Calculated properties

As1 Bi2 Ru6 Sb1 Ti4 (space group Cm, #8), biaxially strained by -2% in the (001) plane by DFT (r2SCAN) => a 14.01 Å, b-axis lattice constant 4.322 Å, unit-cell parameter c 7.778 Å, density ρ 10.11 g/cm^3, mean nearest-neighbor separation 2.546 Å, min. Sb–1NN distance 2.562 Å
Cd2 Hg1 S1 Se2 (space group Imm2, #44) by HISS+SOC => computed band gap 1.4 eV
Hf5Te4 (space group I4/m) by PET-OMAD-S (machine-learned potential) => volume 23 Å³/atom
GdSc2ZnN (space group P4/mmm), at 10 GPa by TM => volume 17 Å³/atom
NbS3-I, +1.5% shear, axes [100] and [010] by HSE06+D3 => computed band gap 1.2 eV [experiment: unstrained NbS3 (P-1): band gap = 1.0 eV (photoconduction edge)]
Ag3 Rb1 S2 (space group C2/m, #12) by SevenNet-0+D3(BJ) (machine-learned potential) => volume 22 Å³/atom [experiment: volume = 23.08 Å³/atom (diffraction)]
Cu2 Mg2 Sr1 (space group I4/mmm, #139) by PET-OMat-S (machine-learned potential) => E_form -0.1 eV atom⁻¹
Ge1 Pu1 (space group Pnma, #62) by DFT (r2SCAN) => N(E) within ~0.2 eV of E_F 1.238 states/eV per atom, spin polarisation near the Fermi level 78.69 %, largest local spin magnetic moment μ_spin 5.461 μ_B
Al12 Co1 Pt3 (space group P4/mmm, #123) by SCAN => computed band gap 0.0 eV
Au1 Bi1 Ca1 (space group P6_3/mmc, #194) by SevenNet-0 (machine-learned potential) (remark: without LO-TO splitting) => ω_max(Γ) 120 cm^-1
Mo1 Pt4 V1 (space group Pmmm, #47) by DFT (r2SCAN) => volume 15 Å³/atom
Pb4 S1 Se1 Te2 (space group Imma, #74), Imma chemical order, 62% hetero-pairs by hybrid DFT (HSE06) => energy per atom referenced to the Cmmm atomic arrangement -10.40 meV per atom
IrAsTe (space group Pca21), -2.25% uniaxial strain along [010] by hybrid DFT (HSE06) => computed band gap 1.4 eV
C14H4Te12 (space group P2_1, #4) by DFT (LDA) => hole conductivity effective mass (directional harmonic mean) 0.924 m_e
Ba2 O6 Sn1 Ti1 (space group P4/mmm, #123), P4/mmm chemical order, 67% hetero-pairs by DFT (PBEsol) => energy per atom referenced to the Fm-3m atomic arrangement 7.597 meV per atom
Co3 Zr1 (space group Pm-3m, #221) by DFT (PBEsol) => lowest optical phonon frequency at Γ (imaginary shown as negative) 130.0 cm^-1